First-principles data

Formula	Space group	Case	Theory	Remark	Atomic volume [Å^3/atom]	experiment
AgHfS2	R3m	-	revPBE	-	20.1	-
WMoTe4	Cm	-	rev-vdW-DF2	-	25.6	-
tetragonal Mg3Ag13	P4mm, tetragonal	-1% biaxial strain in the (001) plane	EAM (force field)	-	17.8	-
orthorhombic TlInTi2S6	Pmm2, orthorhombic	-	PET-OMat-S (machine-learned potential)	doubtful: it relaxed to a cell whose proportions differ from the given one's by over 8%	26.7	-
tetragonal ordered KCl0.5Br0.5	P4/mmm, tetragonal	at 1.5 GPa	PET-MAD-S 1.6+D3(BJ) (machine-learned potential)	-	30.5	-
tetragonal Y2O2Se (yttrium oxyselenide)	I4/mmm, tetragonal	-	r2SCAN	-	17.6	-
L12 Pt3Ga	-	-	PBEsol	-	14.7	Pt3Ga (P4/mbm): volume 14.76 Å³/atom (diffraction)
trigonal ordered Cs0.5K0.5Br	P-3m1, trigonal	+1.5% biaxial strain in the (0001) plane	PBE	-	44.6	-